First-principles data

## orthorhombic Ag2GeS3 (Cmc2_1, orthorhombic), +1.6% isotropic strain within the (100) plane
DFT-HSE06 results
V/N: 23 A^3/atom
experiment: unstrained Ag2GeS3 (Cmc21): volume = 22.06 Å³/atom (diffraction)

## orthorhombic PtNO2F6 (Cmmm, orthorhombic), pressure: 4 GPa
rev-vdW-DF2 results
V/N: 12 A^3/atom

## orthorhombic CTe2 (Pbcn, orthorhombic), pressure: 0.5 GPa
HSE06+D3 results
V/N: 35 A^3/atom

## CrCo3 (Pmmn)
MACE-MPA-0 (machine-learned potential) results
V/N: 11 A^3/atom

## Ta2SnSe4 (Imm2), +2.4% biaxial strain in the (100) plane
DFT-PBEsol results
V/N: 24 A^3/atom

## cubic CoPSe (P2_13, cubic)
DFT-r2SCAN results
V/N: 14 A^3/atom

## cubic Ag7Cu (Fm-3m, cubic)
EAM (force field) results
V/N: 17 A^3/atom

## tetragonal Ba2Ag4Sn3Pb (P-4m2, tetragonal)
PET-OMAD-S (machine-learned potential) results
V/N: 26 A^3/atom

## Sc2PtGa (P4/mmm)
DFT (LDA) results
V/N: 17 A^3/atom

## monoclinic Ba2Zn2Ge (C2/c, monoclinic)
DFT-r2SCAN results
V/N: 29 A^3/atom

## hexagonal BaAgBi (P6_3/mmc, hexagonal)
r2SCAN+D3(BJ) results
V/N: 33 A^3/atom
experiment: volume = 32.17 Å³/atom (293 K, diffraction)

## cubic SrTiO3 (Pm-3m, cubic), +1.2% isotropic strain within the (111) plane
SevenNet-l3i5 (machine-learned potential) results
V/N: 12 A^3/atom
experiment: unstrained SrTiO3 (Pm-3m): volume = 11.91 Å³/atom (diffraction)

## orthorhombic ordered Mg0.5Cd0.5Te (Amm2, orthorhombic)
LAK results
V/N: 36 A^3/atom

## monoclinic C10H4Cl2N4Se4 (P2_1/c, monoclinic)
r2SCAN+D3(BJ) results
V/N: 15 A^3/atom

## triclinic C7H5Br2NO2 (P-1, triclinic)
r2SCAN+rVV10 results
V/N: 12 A^3/atom
experiment: volume = 12.35 Å³/atom (293 K, diffraction)

## rhombohedral CrF6 (R-3, rhombohedral)
r2SCAN+rVV10 results
remark: doubtful: two programs disagree under rev-vdW-DF2
V/N: 12 A^3/atom

## trigonal Rb2NaMnH6 (P-3m1, trigonal)
BEEF-vdW results
V/N: 18 A^3/atom

## rocksalt TaN
DFT-r2SCAN results
V/N: 11 A^3/atom
experiment: TaN (P6/mmm): volume = 11.28 Å³/atom (diffraction)

## monoclinic VOCl2 (C2/m, monoclinic)
rev-vdW-DF2 results
remark: doubtful: it relaxed to a cell whose proportions differ from the given one's by over 8%
V/N: 18 A^3/atom

## cubic BaCaSnBiO6 (F-43m, cubic), pressure: 3 GPa
DFT-PBEsol results
V/N: 15 A^3/atom

## tetragonal ordered Cs0.5K0.5NaTe (I-4m2, tetragonal)
DFT-r2SCAN results
V/N: 38 A^3/atom

## orthorhombic RhAsS (Pmn2_1, orthorhombic)
DFT-PBEsol results
V/N: 16 A^3/atom

## cubic Tl2SnCl6 (Fm-3m, cubic), +0.75% isotropic strain within the (001) plane
PET-OMat-S (machine-learned potential) results
V/N: 30 A^3/atom
experiment: unstrained Tl2SnCl6 (Fm-3m): volume = 27.53 Å³/atom (diffraction)

## hexagonal NaSrSb (P6_3/mmc, hexagonal), +1% strain applied along the [1-100] axis
rSCAN results
V/N: 32 A^3/atom